First-principles data

Task: estimate the optB86b-vdW result for ordered Na0.5Li0.5Se in P6_3/mmc (cell parameters taken from NaLiS2).
Answer: average electron effective mass 0.41 m₀

Q: What does DFT (r2SCAN) give for HfSn2GeO8 in Cmm2?
A: The average electron effective mass is 0.30 m₀.

Q: What does DFT (PBE) give for willemite-II Si3N4 in I-43d (-1.2% uniaxial strain along [111]) (remark: doubtful)?
A: The average electron effective mass is 0.77 m₀.
In the lab, Si3N4 (amorphous) shows an electron mass of 0.5 m_e (film, approximate value).

Task: estimate the DFT-LDA result for ZrGeO4 in I-4m2.
Answer: average electron effective mass 0.60 m₀

Task: estimate the DFT (PBE) result for ordered W0.5Mo0.5O3 in Cmm2 (6 GPa) (remark: doubtful).
Answer: average electron effective mass 0.39 m₀

Q: What does DFT (PBE) give for ordered Sc0.75In0.25N in P2_1/m (uniaxial strain ε = -1.5% along [100])?
A: The average electron effective mass is 0.49 m₀.

Task: estimate the PBE+D3(BJ) result for rock-salt sodium hydride (uniaxial strain ε = -1.2% along [001]).
Answer: average electron effective mass 0.47 m₀

Task: estimate the revPBE result for Cs2Ge2Cl3Br3 in Cm (strained +0.75% in shear between [001] and [010]) (remark: doubtful: the gap is so narrow that the bands may be inverted).
Answer: average electron effective mass 0.11 m₀

Task: estimate the DFT (PBE) result for a two-dimensional crystal of Sn2Ge2Se5S3.
Answer: average electron effective mass 0.38 m₀

Task: estimate the DFT-LDA result for HfSi7C8 in P3m1.
Answer: average electron effective mass 1.16 m₀

Task: estimate the DFT-LDA result for ordered Sc0.8In0.2N in C2/m.
Answer: average electron effective mass 0.41 m₀

Task: estimate the DFT (PBEsol) result for ScPb2NbO6 in Pmm2 (remark: doubtful).
Answer: average electron effective mass 0.90 m₀

Q: What does DFT (r2SCAN) give for La3AlO6 in Amm2 (remark: doubtful)?
A: The average electron effective mass is 0.99 m₀.

Q: What does DFT (PBE) give for Sc2InAlN4 in Cmmm (remark: doubtful)?
A: The average electron effective mass is 0.28 m₀.

Task: estimate the LAK result for YScAl2N4 in Pmm2 ((100) in-plane biaxial strain of -0.75%).
Answer: average electron effective mass 0.40 m₀

Task: estimate the DFT (r2SCAN) result for Cd3HgZn2S6 in Cm (uniaxial strain ε = +2.4% along [100]).
Answer: average electron effective mass 0.15 m₀

Task: estimate the DFT (PBE) result for Sn3PO4F3 in R3 (uniaxial strain ε = +1.6% along [1-100]) (remark: doubtful).
Answer: average electron effective mass 0.83 m₀

Task: estimate the DFT-LDA result for ordered AlTe0.5Se0.5 in P6_3mc.
Answer: average electron effective mass 0.41 m₀

Task: estimate the DFT-LDA result for antifluorite magnesium germanide (1 GPa) (remark: doubtful: the gap is so narrow that the bands may be inverted).
Answer: average electron effective mass 0.22 m₀
In experiments on Mg2Ge (Fm-3m) at ambient pressure, the electron mass is 0.18 m_e (quoted in a review).

Q: What does DFT (r2SCAN) give for 24R-silicon carbide (16 GPa)?
A: The average electron effective mass is 0.46 m₀.
In the lab, SiC (phase not stated) at ambient pressure shows an electron mass of 0.6 m_e (mean value).

Q: What does DFT (PBEsol) give for orthorhombic zinc silicon nitride (uniaxial strain ε = -1% along [010])?
A: The average electron effective mass is 0.33 m₀.

Task: estimate the DFT (PBE) result for SnSi5C6 in P3m1.
Answer: average electron effective mass 0.45 m₀

Q: What does DFT (PBE) give for ordered Ge0.25Si0.75 in P2/m (remark: doubtful: the gap is so narrow that the bands may be inverted)?
A: The average electron effective mass is 0.27 m₀.

Task: estimate the DFT (PBE) result for CuAu-I Ga0.5Al0.5As.
Answer: average electron effective mass 0.06 m₀

Q: What does DFT (PBEsol) give for ordered In0.75Al0.25P in Cm?
A: The average electron effective mass is 0.09 m₀.

Task: estimate the DFT (PBE) result for ordered Ge0.1Si0.9 in I-4m2.
Answer: average electron effective mass 0.27 m₀

Task: estimate the DFT (PBE) result for rock-salt MgS in Fm-3m (+1.8% shear strain between [001] and [110]) (remark: doubtful).
Answer: average electron effective mass 0.34 m₀

Q: What does DFT (PBEsol) give for Pb3ZrHf2O9 in P4mm?
A: The average electron effective mass is 0.32 m₀.

Q: What does DFT-LDA give for BTO in Amm2 ((001) in-plane biaxial strain of +1.2%)?
A: The average electron effective mass is 0.75 m₀.
Measurements on BaTiO3 (P4mm) find an electron mass of 6.5 m_e (n-type).

Task: estimate the mBJ result for SbPbPO6 in P312.
Answer: average electron effective mass 0.47 m₀

Task: estimate the rev-vdW-DF2 result for WMo3Te8 in Pmm2 (remark: doubtful).
Answer: average electron effective mass 0.48 m₀

Q: What does DFT (PBE) give for dicesium trisulfide in Cmc2_1 (strained +5.4% in shear between [010] and [001])?
A: The average electron effective mass is 0.71 m₀.